Calculated properties

monoclinic Al3 Ga1 Ru2 (space group C2) by PBEsol+DMFT => max. long-lived d moment (PM state) 0.000 μB, largest instantaneous d-shell magnetic moment 1.417 μB
triclinic C₁₀H₆Br₂AgI₄N₂ (space group P-1), at 3 GPa by r2SCAN+D3(BJ) => distance from Br to its farthest first-shell neighbor 2.642 angstrom, relative change in volume ΔV/V0 -15.04 %
FeSbP (space group Pmn21) by SevenNet-l3i5 (machine-learned potential) => bulk modulus 109 GPa
NaCl-type SnTe, +1% axial strain in the [111] direction by PET-OMat-S (machine-learned potential) => volume 32.9 A^3/atom [experiment: unstrained SnTe (Fm-3m): volume 31.45 Å³/atom (diffraction)]
orthorhombic F4 Mg1 Pb1 (space group Cmcm) by HSE06 => calculated band gap 6.61 eV
monoclinic C₇H₅IO₂ (space group P2₁), at 4.5 GPa by vdW-DF (remark: doubtful) => electron band mass 2.10 m0
rhombohedral Cu1 Ni1 O6 (space group R-3) by r2SCAN => volume 8.8 A^3/atom
orthorhombic C2 Mo2 Zr1 (space group Immm) by PBEsol => E_form -0.43 eV atom⁻¹